DFT results

At the LDA level, the iridium palladium nickel silicide IrPd₂NiSi₄ (space group Pm) shows an average DOS within approximately ±0.2 eV of the Fermi level of 0.227 states/eV per atom. At the r2SCAN level, CuZr intermetallic (space group Pm3̄m) shows a formation enthalpy of -0.13 eV per atom. At the PBE level, CuGaSeTe (space group Cc) (ε_biax = +2% in the (100) plane, all other strains zero) shows an E(ε) − E(0) of 7.574 meV/atom and a mean biaxial stress (tension positive) of 2.339 GPa. At the PBEsol level, NbH (space group I4/mmm) (+0.75% biaxial strain in the (001) plane) shows a lowest zone-center optical phonon frequency (negative if imaginary) of -324.0 cm^-1. In experiments on FeOCl (Pmmn), the volume is 16.47 Å³/atom (diffraction). At the rev-vdW-DF2 level, iron oxychloride (FeOCl) (space group P2/c) shows a volume of 15.9 Å3/atom. At the r2SCAN level, Ba₄SbNbS₈ (space group C2/m) (remark: doubtful) shows an average DOS within approximately ±0.4 eV of the Fermi level of 0.190 states/eV per atom. According to vdW-DF-cx, Zn₆SSe₅ (space group P3m1) has a calculated direct gap Eg,dir of 1.413 eV. According to PBEsol, La2InAl2Sb (space group Imm2) (-2% biaxial strain in the (001) plane) has a lattice constant a of 4.371 angstrom, a lattice parameter b of 4.406 angstrom, a unit-cell edge length c of 15.90 angstrom, a D_calc of 6.164 g cm⁻³, a mean nearest-neighbour (NN) spacing of 2.826 angstrom and a shortest bond length from Al to its first coordination sphere of 2.544 angstrom.